First-principles data

HSE06 gives CuMnAs (space group P4/nmm, tetragonal) (under biaxial strain of -1% in the (001) plane) (remark: not the ground state; doubtful: it relaxed to a cell whose proportions differ from the given one's by over 8%) a V/N of 16 Å³/atom.

HSE06 gives herzenbergite (tin monosulfide) (uniaxially strained by -2.25% along [010]) a computed Eg of 1.2 eV. In the lab, unstrained SnS (orthorhombic layered, Pnma) shows a band gap of 1.15 eV (80 K, optical absorption).